DFT results

compound	symmetry	system	theory	remark	result	experimental value
Sb$_2$N$_2$TeSe	P$\bar{1}$	-	BEEF-vdW	doubtful: it relaxed to a cell whose proportions differ from the given one's by over 8%	effective mass of electrons 1.22 m₀	-
NiAu$_5$	Cmmm	-	SevenNet-l3i5 (machine-learned potential)	-	Hill shear modulus 6.94 GPa; E$_{VRH}$ 20.39 GPa; VRH Poisson's ratio 0.470; polycrystalline longitudinal sound velocity 2.676 km s⁻¹; transverse sound velocity v$_t$ of the polycrystalline aggregate 0.641 km s⁻¹; Debye temperature from elastic constants 84.59 K	-
CaZnSn	F-43m	-	DFT-r2SCAN	-	volume 24.6 A^3/atom	CaZnSn (P63mc): volume = 23.86 Å³/atom (diffraction)
L21 NbCo$_2$Al	-	biaxially strained by +1.6% in the (001) plane, cell otherwise fixed	r2SCAN+SOC	-	average DOS within approximately ±0.2 eV of the Fermi level 0.215 states/eV per atom; max. atomic spin moment m$_s$ 1.208 μ_B; maximum absolute local orbital moment 0.034 μ_B	unstrained NbCo2Al (Fm-3m): ordered moment = 0.67 μB (for Co)
rutile SnO$_2$	-	applied [001]–[110] shear of +1.5%	DFT-r2SCAN	-	mean nearest-neighbour (NN) spacing 2.061 Å; minimum first-shell distance around O 2.061 Å; longest O bond length in the first coordination shell 2.078 Å	-
Al$_2$B$_6$N$_5$P$_3$	P3m1	-	M06	-	calculated band gap 1.93 eV	-
MgYAu$_2$Hg$_2$	P$\bar{3}$m1	-	DFT-PBEsol	-	ΔH$_f$ -0.51 eV/atom	-
CsTaF$_6$	Fm$\bar{3}$m	-	PBEsol+D3(BJ)-ATM	-	⟨ε$_∞$⟩ 1.737; zero-frequency electronic refractive index (directional average) 1.318; birefringence n$_∥$ − n$_⊥$ relative to the optic axis 0.000	-
TiCoAl	I4mm	-1.5% uniaxial strain along [001]	AM05	-	volume 13.2 A^3/atom	-
La$_4$Y$_2$O$_9$	P$\bar{3}$m1	-	DFT-HSE06	-	volume 15.4 A^3/atom	-
Mo$_3$S$_3$Se$_2$Te	Cm	-	rVV10	-	harmonic average of the effective mass of holes over crystal directions 0.963 m₀; Hill shear modulus 29.89 GPa; E$_{VRH}$ 74.74 GPa; VRH Poisson's ratio 0.250	-
PdNi$_2$AgSn$_2$	Cmmm	-	DFT-r2SCAN	-	minimum optical phonon frequency ω$_{min}$ at the Γ point (imaginary modes negative) 34.01 cm⁻¹	-
CaSbS$_2$Br	C2/m	-	r2SCAN+D3(BJ)	-	volume 26.5 A^3/atom	-
MgSrNF	R3m	-	MS0	-	calculated E$_g$^dir 1.730 eV	-
Li$_2$InGaTe$_4$	I$\bar{4}$2m	-	DFT-HSE06	-	volume 31.2 A^3/atom	-
YScC	P2/m	-	DFT-r2SCAN	without LO-TO splitting	highest optical phonon frequency at Γ 544 cm⁻¹	-